hexagonal Fe3PbTe2 (P63/mmc, #194) / optB88-vdW / net moment: 1.14 μB per atom
trigonal As2Cu2U (P-3m1, #164) / WC / net moment: 0.40 μB per atom
trigonal Fe3Ni2 (P-3m1, #164), in the Al3Ni2 lattice / DFT (PBEsol) / net moment: 1.99 μB per atom [measured: unstrained Fe0.6Ni0.4 (alloy, Fm-3m): saturation moment per atom 1.78 μB (magnetisation)]
trigonal Co3Fe2Sn (P-3m1, #164) / r2SCAN meta-GGA / net moment: 1.81 μB per atom